Q: What does DFT-PBEsol give for HfZrN2 in P-6m2?
A: The V/N is 11.6 Å^3/atom.

Q: What does PET-MAD-S 1.6 (machine-learned potential) give for Li2CO3 in C2/m, no. 12?
A: The V/N is 8.9 Å^3/atom.
In experiments on Li2CO3 (C2/c), the volume is 9.74 Å³/atom (diffraction).

Q: What does AM05 give for TiSiO4 in I4_1md, no. 109?
A: The conduction-band effective mass is 1.91 m_e.

Task: estimate the DFT-PBEsol result for the zirconium nitride ZrN2 in Fm-3m, no. 225 (at 6 GPa).
Answer: unit cell dimension a 5.128 Å, theoretical density 5.873 g/cm^3, avg. NN distance r_NN 2.221 Å and average of the 8 shortest interatomic distances from the Zr site 2.221 Å

Task: estimate the MACE-MPA-0 (machine-learned potential) result for gamma-TiAl in P4/mmm (remark: without LO-TO splitting).
Answer: maximum zone-center phonon frequency (no LO-TO splitting) 273 cm-1

Task: estimate the DFT-PBE result for Hf3ZrCN3 in Pmm2, no. 25 (-1% biaxial strain in the (001) plane).
Answer: V/N 11.8 Å^3/atom

Task: estimate the PW91 result for NZP-type CaTi4P6O24 (+2.25% uniaxial strain along [0001]).
Answer: theoretical smallest direct gap 2.914 eV

Task: estimate the MACE-MPA-0 (machine-learned potential) result for V2NbCN2 in Pm, no. 6.
Answer: V/N 10.5 Å^3/atom

Task: estimate the PET-OMat-S (machine-learned potential) result for the molybdenum titanium sulfide MoTiS4 in P-4m2, no. 115.
Answer: V/N 18.0 Å^3/atom

Q: What does GFN1-xTB (tight binding) give for ordered Sn0.5Ge0.5Si2N4 in Pm, no. 6 (+3% biaxial strain in the (001) plane, other dimensions held)?
A: The conduction-band effective mass is 1.16 m_e.

Task: estimate the HSE06@PBE result for In2Al2BAs5 in Cm, no. 8 (-2% biaxial strain in the (001) plane).
Answer: theoretical smallest direct gap 1.092 eV

Q: What does MACE-MPA-0 (machine-learned potential) give for the palladium oxide PdO2 in Fm-3m, no. 225?
A: The total energy with respect to the rutile-type structure is 244.7 meV atom⁻¹.

Task: estimate the PBE+U result for the strontium titanium oxide SrTiO3 in P4mm, no. 99.
Answer: V/N 12.4 Å^3/atom
Experimentally, SrTiO3 (Pm-3m) has a volume of 11.91 Å³/atom (diffraction).

Task: estimate the DFT-PBE result for the palladium nickel germanide PdNiGe2 in P2_1/m, no. 11 (-1% biaxial strain in the (001) plane).
Answer: unit cell dimension a 5.550 Å, length of lattice vector b 3.522 Å, cell length c 6.176 Å, theoretical density 8.540 g/cm^3, avg. NN distance r_NN 2.415 Å and shortest Ni–neighbor distance in the first coordination shell 2.355 Å

Q: What does LAK give for AgCuSn2 in P-3m1 (remark: doubtful: it includes the strain energy of another functional's geometry)?
A: The formation energy per atom is 0.23 eV atom⁻¹.

Task: estimate the PBE+D3 result for MgZnAsI in P3m1, no. 156.
Answer: formation energy per atom -0.47 eV atom⁻¹